At the DFT (PBEsol) level, ordered W0.5Mo0.5Si2 (C2/m) (-2% uniaxial deformation along [100]) (remark: doubtful: the average over energy may be far from the value at the Fermi level itself, and can even change the other way) shows a density of electronic states g(E) within roughly 0.2 eV on either side of the Fermi level of 0.081 states/eV per atom.
At the GW (G₀W₀@LDA) level, wurtzite LiCl (under biaxial strain of -0.8% in the (0001) plane) shows a calculated E_g^dir of 8.940 eV. Experimentally, unstrained LiCl (Fm-3m) has a band gap of 9.4 eV.
At the DFT (PBEsol) level, SrAl2B2Se7 (R32) (remark: doubtful) shows an orientationally averaged effective hole mass (harmonic average) of 4.918 m_0.
According to PBE+D3(BJ), Li3LaBi2 (P-3m1) (under biaxial strain of -2% in the (0001) plane) has a strain energy of 5.731 meV atom⁻¹ and an average of the two in-plane principal stresses (tension taken as positive) of -2.006 GPa.
At the DFT-LDA level, ordered SrHf0.5Ti0.5O3 (Amm2) (under biaxial strain of +1.5% in the (001) plane) (remark: doubtful) shows an orientationally averaged effective hole mass (harmonic average) of 1.472 m_0.
According to WC, calcite-type NiCO3 (FM state) has a max. atomic spin moment m_s of 1.595 μB. As measured, NiCO3 (R-3c) has an ordered moment of 1.9 μB (for Ni, at 4.5 K, by neutron diffraction, on a powder).
According to DFT-LDA, LaLi (Pm-3m) has an atomic volume of 26 Å³ per atom.
At the DFT (PBEsol) level, BaSrPt2As2 (P-3m1) (-2% uniaxial strain along [11-20]) shows an avg. transverse strain ε_T of 0.758 %.
At the DFT (PBEsol) level, KLiVF6 (F-43m) shows an atomic volume of 13 Å³ per atom.
At the DFT-LDA level, SrSe (Fm-3m) (sheared by +3.6% between the [001] and [110] axes) shows a calculated bandgap of 1.8 eV. Experiment gives unstrained SrSe (NaCl structure, Fm-3m) a band gap of 3.81 eV (2 K, indirect, X-Gamma).
According to SevenNet-l3i5 (machine-learned potential), V2CSi (R-3m) (under biaxial strain of +0.75% in the (0001) plane) has a strain energy of 0.820 meV atom⁻¹ and an average of the two in-plane principal stresses (tension taken as positive) of 1.525 GPa.
At the DFT (PBEsol) level, KBe2BO3F2 (R32) (initial structure: C2) shows a density of 2.416 g/cm^3, a mean nearest-neighbour (NN) spacing of 1.593 Å, a unit-cell parameter a of 4.424 Å, a c of 18.72 Å and a shortest Be–X distance (X any atom) of 1.526 Å. Measurements on it find a density of 2.41 g/cm³ (single crystal) and a = 4.427, c = 18.744 Å.
According to MACE-MPA-0 (machine-learned potential), Pd3Ag (I4/mmm) has an elastic constant C44 of 64.88 GPa and a ν (Hill average) of 0.349.
At the MACE-MPA-0+D3(BJ) (machine-learned potential) level, SrCaHf2O6 (P4mm) shows a lowest zone-center optical phonon frequency (negative if imaginary) of -66.49 cm-1.
According to DFT (PBE), Mn2FePtPd4 (Pmm2) (remark: not the ground state) has a density of electronic states g(E) within roughly 0.2 eV on either side of the Fermi level of 0.806 states/eV per atom, a spin polarisation in the vicinity of the Fermi level of -31.81 % and a max. atomic spin moment m_s of 3.869 μB.
At the DFT (PBE) level, ordered Al0.75Ga0.25P (P-43m) (under biaxial strain of -1.6% in the (111) plane) shows a unit-cell parameter a of 5.462 Å, a density of 2.800 g/cm^3, a mean nearest-neighbour (NN) spacing of 2.359 Å, a shortest P–neighbor distance in the first coordination shell of 2.358 Å, a distance from P to its farthest first-shell neighbor of 2.387 Å and an out-of-plane strain ε_⊥ for the (111) orientation of 0.819 %.